[GGA-PBE] BaPbTi2O6 (space group #99): static relative permittivity = 41.2
[LDA] vacancy-ordered double perovskite cesium hexachlorotellurate: hole effective mass mh* harmonically averaged over directions = 1.610 m_e
[PET-OMat-S+D3(BJ) (machine-learned potential)] SnSSe (space group #8), under biaxial strain of +1% in the (001) plane: mean atomic volume = 24.6 A^3/atom
[LDA] Nb2S3Se, sheet, +2.4% biaxial strain in its plane: DOS near EF (about ±0.2 eV) = 0.834 states/eV per atom, strain energy per atom = 14.62 meV atom⁻¹, average in-plane stress (tensile positive) = 3.182 N/m
[optB88-vdW] Li8ZrO6 (space group #148): calculated smallest valence-to-conduction band gap at the same k-point = 5.294 eV
[GLLB-SC] SrAl2TiO6 (space group R32), at 6 GPa: hole effective mass mh* harmonically averaged over directions = 1.490 m_e
[GGA-PBE] ordered Mg0.5Cd0.5Te (space group #156) (remark: doubtful): average high-frequency dielectric constant = 6.824, long-wavelength index of refraction (isotropic average) = 2.612
[optB88-vdW] HfZrTi2S8 (space group #156): mean atomic volume = 21.0 A^3/atom
[r²SCAN] HfMoN2 (space group P-3m1), -0.8% biaxial strain in the (11-20) plane: strain perpendicular to the (11-20) plane = 0.607 %
[GGA-PBE] YSc3InN5 (space group #8) (remark: doubtful: it includes the strain energy of another functional's geometry): heat of formation = -1.37 eV/atom
[r²SCAN] ordered In0.75Al0.25P (space group #215), under biaxial strain of -1.2% in the (001) plane: conduction-band effective mass = 0.15 m_e
[EAM (force field)] Co2Ag3Cu (space group #10), applied [100]–[010] shear of +1.5%: strain energy per atom = 0.558 meV atom⁻¹, σ_shear = 0.818 GPa
[GGA-PBE] TiGe (space group #216) (remark: doubtful: the cell is unstable against strain in DFT): C11 = 50.30 GPa, C12 = 64.63 GPa, C44 = -12.69 GPa
[MACE-MPA-0+D3(BJ) (machine-learned potential)] CdZnSc4O8 (space group F-43m): compression modulus = 156 GPa
[WC] SrLaCuO4 (space group #65) (remark: doubtful: it includes the strain energy of another functional's geometry): total energy with respect to the I4mm-ordered phase = -0.448 meV atom⁻¹
[PET-OMat-S (machine-learned potential)] tetrataenite (FeNi), uniaxial strain ∥ [110]: -3%, transverse dimensions constant: lowest ω_opt(Γ) (< 0 if imaginary) = 206.3 cm⁻¹
[GGA-PBEsol] Ba2CoMoO6 (space group Fm-3m), +2% biaxial strain in the (001) plane, other dimensions held: total magnetic moment per atom = 0.30 μB per atom
[r²SCAN+rVV10] Sn9Si3O16 (space group C222), +1.5% biaxial strain in the (001) plane: conduction-band effective mass = 0.52 m_e
[GGA-PBE] tantalum arsenide (space group #109), (001)-plane biaxial strain: +1%, cell clamped out of plane (remark: without LO-TO splitting): highest phonon wavenumber at q = 0 (without LO–TO splitting) = 245 cm⁻¹ [measured: unstrained TaAs (non-centrosymmetric body-centred tetragonal, I41md): highest zone-centre phonon 260.9 cm⁻¹ (single crystal, 300 K, polarized Raman scattering)]
[AM05] carbon (space group #227): mean atomic volume = 5.6 A^3/atom [measured: volume 5.67 Å³/atom (diffraction)]
[GGA-PBEsol] ordered Ge0.5Si0.5O2 (space group #9), under biaxial strain of +2% in the (100) plane (remark: doubtful): hole effective mass mh* harmonically averaged over directions = 5.609 m_e
[GGA-PBEsol] Fe7Ru (space group P-6m2), at 8 GPa (remark: doubtful): mean atomic volume = 10.1 A^3/atom
[PET-MAD-S 1.6 (machine-learned potential)] NaBeAs (space group #216): heat of formation = -0.22 eV/atom
[vdW-DF-cx] α-GeTe (space group R3m): G_VRH = 37.85 GPa, aggregate Young's modulus Y (VRH) = 92.27 GPa, C11 = 109.3 GPa, C12 = 22.33 GPa, C13 = 39.10 GPa [measured: shear modulus 23.4 GPa (ultrasonic pulse-echo time of flight), Young's modulus 50.9 GPa (resonant ultrasound spectroscopy at room temperature)]
[GGA-PBE] InAlO3 (space group #194), (10-10)-plane biaxial strain: +2%, cell clamped out of plane: strain energy per atom = 11.10 meV atom⁻¹, avg. in-plane stress (+ = tension) = 7.568 GPa
[GGA-PBE] GaAl2SbAs2 (space group I-4m2) (remark: without LO-TO splitting): highest phonon wavenumber at q = 0 (without LO–TO splitting) = 356 cm⁻¹
[MACE-MPA-0 (machine-learned potential)] PbCaZr2O6 (space group P4/mmm): heat of formation = -2.88 eV/atom
[GGA-PBE] ordered Sn0.5Si0.5O2 (space group #5), under biaxial strain of -2.4% in the (010) plane: maximum distance from Si to its first-shell neighbors = 1.633 angstrom, strain perpendicular to the (010) plane = 1.117 %
[PET-OMat-S (machine-learned potential)] VTi2ZrN4 (space group P2/m), -2% biaxial strain in the (010) plane: strain energy per atom = 12.95 meV atom⁻¹, avg. in-plane stress (+ = tension) = -10.55 GPa
[GLLB-SC] BaSrHf2O6 (space group #123), under biaxial strain of +2% in the (100) plane: conduction-band effective mass = 0.58 m_e
[MEAM (force field)] MnFe2Co2 (space group Fmmm), +1.5% biaxial strain in the (001) plane (remark: doubtful: it relaxed to a cell whose proportions differ from the given one's by over 8%): strain energy per atom = 4.354 meV atom⁻¹, avg. in-plane stress (+ = tension) = 3.927 GPa
[PET-MAD-S 1.6 (machine-learned potential)] ordered Si0.5Ge2.5N4 (space group #82): heat of formation = -0.31 eV/atom